Crystal; Symmetry; Case; experimental value; Functional; Remark; Result
CsK3F4; Pm-3m; -; -; WC; -; conduction-band effective mass 0.51 m_e
Nb₂TaC₃; P3̄m1, No. 164; -; -; PBEsol; -; "(ρλ)_ab 7.782 10⁻¹⁶ Ω m²; product of resistivity and electron mean free path along the c direction 7.917 10⁻¹⁶ Ω m²; Hill-averaged Poisson ratio 0.223; polycrystalline P-wave velocity 7.857 km/s; isotropic aggregate VS 4.693 km/s; Debye temperature from elastic wave velocities 695.5 K"
SrGaSnH; P3m1; -; -; PBEsol; -; "elastic constant C33 53.46 GPa; elastic constant C44 32.76 GPa; Hill-averaged Poisson ratio 0.195; polycrystalline P-wave velocity 4.062 km/s; isotropic aggregate VS 2.501 km/s; Debye temperature from elastic wave velocities 296.7 K"
Al2PAs; P3m1; -; -; PBEsol; -; "elastic constant C33 159.3 GPa; elastic constant C44 33.41 GPa; Hill-averaged Poisson ratio 0.279; hardness (Vickers, empirical estimate) 6.212 GPa; polycrystalline P-wave velocity 6.608 km/s; isotropic aggregate VS 3.661 km/s"
WRu₂Ta₃; P4/mmm, No. 123; -; -; PBEsol; without LO-TO splitting; highest Γ-point phonon frequency 203 1/cm
NiPdSi₄; P4/mmm, No. 123; in the CoNiSi₄ lattice; -; r2SCAN; -; "near-Fermi-level density of states (DOS, window half-width ≈ 0.2 eV) 0.232 states/eV per atom; orientationally averaged unscreened plasma frequency 4.636 eV; unscreened plasma energy in the basal plane 4.515 eV; ħω_p,c 4.867 eV; (ρλ)_avg over directions 17.74 10⁻¹⁶ Ω m²; (ρλ)_ab 19.27 10⁻¹⁶ Ω m²"
HfMo3N4; P-6m2; -; -; PET-MAD-S 1.6 (machine-learned potential); -; enthalpy of formation -0.7 eV atom⁻¹
zincblende BeTe; -; (001) biaxial strain, ε = +2.25%; -; GFN1-xTB (tight binding); -; cell volume per atom 22 Å³ per atom
Fe; Fm3̄m, No. 225; -; volume = 11.58 Å³/atom (diffraction); PET-OMAD-S (machine-learned potential); -; cell volume per atom 10 Å³ per atom
half-Heusler ZnLiAs; -; (001) biaxial strain, ε = -1%; unstrained ZnLiAs (F-43m): band gap = 1.51 eV; HSE06@PBE; -; calculated Eg (direct) 1.601 eV
GaBP₂; R3m, No. 160; under uniaxial strain of +3% in the [112̄0] direction; -; PBEsol; -; ⟨ε⊥⟩ -0.548 %
InAl2P2Sb; P3m1; -; -; PBEsol; -; "density ρ 3.983 g/cm^3; mean NN distance 2.471 angstrom; lattice constant a 4.073 angstrom; cell length c 10.23 angstrom; average Sb-site bond length (4 nearest neighbors) 2.689 angstrom"
ZnTe; F-43m; -; highest zone-centre phonon = 176.8 cm⁻¹ (inelastic neutron scattering at room temperature); PET-OMAD-S (machine-learned potential); without LO-TO splitting; highest Γ-point phonon frequency 184 1/cm
TiSi2C3; P3m1; -; -; LDA; -; mh* (harmonic average over directions) 0.689 m_e
D022 TiAl3; I4/mmm; at 6 GPa; "TiAl3 (tI8, I4/mmm) at ambient pressure: shear modulus = 93 GPa (polycrystal, average of single-crystal constants); TiAl3 (tetragonal, I4/mmm) at ambient pressure: C11 = 217.7 GPa (single crystal), C12 = 57.7 GPa (single crystal); TiAl3 (I4/mmm) at ambient pressure: Young's modulus = 215 GPa"; PBEsol; -; "near-Fermi-level density of states (DOS, window half-width ≈ 0.2 eV) 0.414 states/eV per atom; mean Fermi speed 4.733 10⁵ m/s; G_Hill 104.5 GPa; VRH Young's modulus 249.3 GPa; elastic constant C11 233.1 GPa; elastic constant C12 112.6 GPa"
rocksalt MgS; Fm3̄m, No. 225; -; -; GW (G0W0 from PBE); -; calculated band gap 4.3 eV
Ga₂Se₃; C2/m, No. 12; -; Ga2Se3 (Cc): volume = 24.56 Å³/atom (diffraction); MACE-MPA-0 (machine-learned potential); -; cell volume per atom 24 Å³ per atom
fluorite-type SrCl2; Fm-3m; at 1 GPa; "SrCl2 (Fm-3m) at ambient pressure: C12 = 16.4 GPa (195 K, ultrasonic pulse echo), C44 = 9.72 GPa (195 K, ultrasonic pulse echo); SrCl2 (fluorite, Fm-3m) at ambient pressure: shear modulus = 14.69 GPa (300 K, Hill average from single-crystal constants, resonance), C11 = 68 GPa (single crystal, 300 K, ultrasonic), Poisson's ratio = 0.327 (298 K, Hill average of single-crystal constants, Brillouin scattering elastic constants)"; PET-OMAD-S (machine-learned potential); -; "G_Hill 15.82 GPa; VRH Young's modulus 42.15 GPa; elastic constant C11 77.73 GPa; elastic constant C12 23.82 GPa; elastic constant C44 10.91 GPa; Hill-averaged Poisson ratio 0.332"
LiHF₂; R3̄m, No. 166; -; -; PBEsol; -; "elastic constant C33 212.1 GPa; elastic constant C44 6.90 GPa; Hill-averaged Poisson ratio 0.335"
ZnAgPS₄; I4̄, No. 82; -; -; PBEsol; -; "lowest q = 0 optical phonon frequency ν_opt (minus sign if imaginary) 54.88 1/cm; isotropic average of the lattice thermal conductivity tensor at 300 K 2.217 W m-1 K-1; basal-plane (⊥ c) lattice thermal conductivity at T = 300 K 2.153 W m-1 K-1; lattice thermal conductivity in the c direction at 300 K 2.344 W m-1 K-1; lattice thermal conductivity (κxx + κyy + κzz)/3 at 300 K with one isotope per element 2.227 W m-1 K-1"
BeSO4; I-4; -; formation enthalpy = -2.0818 eV/atom (α, 298 K); PBEsol; -; enthalpy of formation -2.0 eV atom⁻¹
fluorite CdF₂; Fm3̄m, No. 225; (001) biaxial strain, ε = +2.25%; unstrained CdF2 (Fm-3m): band gap = 8.0 eV (approximate); HSE06; -; calculated band gap 5.1 eV
Ga₂AlCu₃O₆; C2/m, No. 12; -; -; PBEsol; -; conduction-band effective mass 0.53 m_e
Na4I3Br; Pm-3m; -; -; LDA; -; enthalpy of formation -1.6 eV atom⁻¹
NaCl-type CaS; -; (001) biaxial strain, ε = +0.8%; -; PBE+D3(BJ); -; "E_strained − E_unstrained 1.123 meV/atom; avg. in-plane stress (+ = tension) 1.206 GPa"
NbTiC; P3m1, No. 156; -; -; revPBE; -; enthalpy of formation -0.6 eV atom⁻¹
K₄H₃I; Pm3̄m, No. 221; -; -; PBEsol; -; conduction-band effective mass 0.55 m_e
CuNa₂KO₂; I4mm, No. 107; external pressure of 12 GPa; -; PBEsol; doubtful; mh* (harmonic average over directions) 2.219 m_e
GaLi; Fd3̄m, No. 227; -; volume = 14.67 Å³/atom (diffraction); PET-OMAD-S (machine-learned potential); -; cell volume per atom 15 Å³ per atom
zincblende ZnSe; F4̄3m, No. 216; (001) biaxial strain, ε = +1%; -; Stillinger-Weber (force field); -; "E_strained − E_unstrained 1.319 meV/atom; avg. in-plane stress (+ = tension) 0.937 GPa"
rock-salt AgBr; Fm-3m; at 6 GPa; AgBr (Fm-3m) at ambient pressure: bulk modulus = 37.77 GPa (isothermal); PET-OMAD-S (machine-learned potential); -; compression modulus 79 GPa
Al4As3Sb; I-42m; -; -; PBEsol; -; calculated Eg (direct) 1.023 eV